monoclinic ordered Cd0.5Zn0.5WO4 [P2] by HSE06@PBE => calculated widest gap near the Fermi level 4.642 eV, calculated gap between filled and empty levels 4.642 eV
NbMo3As4 [Pm], neutral Mo vacancy (site 1 of 3), under -1% of biaxial strain in the (001) plane (on the ordered crystal's own axes), 32-atom cell by r²SCAN+rVV10 => density of states within about 0.4 eV of the Fermi level 0.471 states/eV per atom
C [Fd-3m], P substituting for C, 1 in 32 by LDA (remark: doubtful) => net spin moment of the cell 0.000 μB, largest spin moment on one atom 0.000 μB
Ba2HfS4 [I4/mmm], La substituting for Ba, 10% La by GGA-PBEsol (remark: doubtful) => net spin moment of the cell 0.001 μB, largest spin moment on one atom 0.000 μB
Bi3SbSeTe5 [Cm] by HSE => calculated smallest direct gap 0.386 eV
tetragonal ordered GaTa0.75Nb0.25O4 [I-42m] by r²SCAN => formation energy -2.58 eV per atom
β-Si3N4 [P63/m] by GGA-PBE (remark: doubtful) => formation energy -1.01 eV per atom; vs experiment: formation enthalpy = -828 kJ/mol (powder, 298.15 K, fluorine combustion calorimetry)
trigonal ordered Cd0.25Zn0.75S0.75Te0.25 [P3m1], Se on the Te site, 1 in 4 by r²SCAN => lattice constant a 3.999 Å, lattice constant c 13.19 Å, mean distance from the doped site to its 4 nearest neighbours 2.450 Å, change in volume per atom -1.556 %
tetragonal Co2Si2Zr [I4/mmm], neutral vacancy on the Co sublattice, 25-atom cell, from the pure elements by GGA-PBE (remark: doubtful: it includes the strain energy of another functional's geometry) => formation energy 1.34 eV
PtCuAl4 [R-3m], neutral Al vacancy (4-fold site), 24-atom cell by optB88-vdW => density of states within about 0.4 eV of the Fermi level 0.326 states/eV per atom
cubic Sb4Si3 [I-43d], Ga on the Si site, 8.33% Ga by GGA-PBE => calculated gap between filled and empty levels 0.000 eV
tetragonal Cd3SSe2(100) surface [I-4m2], 8.6 Å film by GGA-PBEsol => electron affinity 4.40 eV
rhombohedral ordered Cd0.5Zn0.5GeO3 [R3] by MACE-MPA-0 (machine-learned potential) => shear modulus (Hill average) 43.08 GPa, Young's modulus (Hill average) 108.5 GPa, elastic constant C11 276.8 GPa, elastic constant C12 120.2 GPa, elastic constant C13 25.76 GPa, elastic constant C33 47.52 GPa
InP, (110) surface slab, about 8 Å thick, with Sb for the outermost P by HSE06@PBE => ionization energy 4.60 eV
MnP-type TeZr(001) surface, 3.5 Å film by GGA-PBE => surface energy 1.06 J/m²
monoclinic ordered In1.5Al0.5O3 [Cm] by MACE-MPA-0 (machine-learned potential) => elastic Debye temperature 388.9 K
orthorhombic ordered W0.25Mo0.75Se0.5Te1.5 [Pmm2] by HSE06@PBE => calculated widest gap near the Fermi level 1.055 eV, calculated gap between filled and empty levels 1.055 eV
rhombohedral AsI6Sb [R3], two-dimensional structure, 2 layers by HSE06@PBE => calculated band gap 2.61 eV
WC-type NW(11-20) surface, 5.7 Å film by GGA-PBE => mean distance to the nearest neighbour 2.110 Å, distance between the film's outermost nuclei 4.139 Å, shortest distance between two atoms 2.090 Å
GeSb2Se2Te2, I substituting for Te (3-fold site) in a sheet, 1 in 8 by GGA-PBE (remark: doubtful) => work function 4.71 eV
Heusler GeLiPd2 [Fm-3m], neutral antisite Ge on the Pd sublattice, 32-atom cell by LDA => density of states within about 0.4 eV of the Fermi level 0.374 states/eV per atom
4H-ZnS [P63mc], Cd substituting for Zn (site 1 of 2), 1 in 16 by GGA-PBE => lattice constant a 3.867 Å, lattice constant c 12.66 Å, mean distance from the doped site to its 4 nearest neighbours 2.505 Å, change in volume per atom 1.641 %
trigonal MoN2V(10-10) surface [P-3m1], 9.6 Å film by LDA (remark: doubtful: it includes the strain energy of another functional's geometry) => surface energy 2.65 J/m²
orthorhombic Hf2MgO5(001) surface [Cmcm], 10.4 Å film by LDA => electron affinity 1.82 eV